DFT results

DFT-r2SCAN predicts that Pt₂Ir₃La (P6/mmm) has an E_f of -0.58 eV/atom. PET-OMAD-S+D3(BJ) (machine-learned potential) gives ScSiSe₃ (R-3) an E_f of -1.04 eV/atom. DFT-PBEsol predicts that Sr2AuGa3 (P-6m2) has an E_f of -0.57 eV/atom. PET-OMAD-S (machine-learned potential) predicts that PtRh (P4/mmm) has an E_f of -0.03 eV/atom. optB88-vdW predicts that Ir₂TaSc (Cmmm) has an E_f of -0.79 eV/atom. DFT-r2SCAN predicts that Ta2MoWC2 (P3m1) has an E_f of -0.39 eV/atom. r2SCAN+D3(BJ) gives Bi₃S₃O₂ (I4/mmm) an E_f of -0.87 eV/atom. DFT-r2SCAN gives Ga₂Al₂GeAs₂Se (C2) an E_f of -0.47 eV/atom. DFT-HSE06 gives Al₂ZnPtCa (I4mm) an E_f of -0.69 eV/atom. DFT-r2SCAN gives Cs5HBr4 (C2/m) an E_f of -1.73 eV/atom. DFT (LDA) predicts that Sn₂Ge₃Se₂Te₃ (Cm) (remark: doubtful: it includes the strain energy of another functional's geometry) has an E_f of -0.19 eV/atom. DFT-r2SCAN gives CoZr₂ (I4/mmm) an E_f of -0.21 eV/atom. Experiment gives CoZr2 (I4/mcm) a formation enthalpy of -79.19 kJ/mol (298 K, direct synthesis calorimetry). DFT-HSE06 gives PbHf₄SiAs₆ (I-42m) an E_f of -0.66 eV/atom. DFT-PBEsol gives MgBa₂S₂I₂ (I4/mmm) an E_f of -1.94 eV/atom. OFR2 gives AlTiIrTa (F-43m) (remark: not the ground state) an E_f of -0.51 eV/atom. DFT (LDA) gives IrLiS₂ (R-3m) an E_f of -0.82 eV/atom.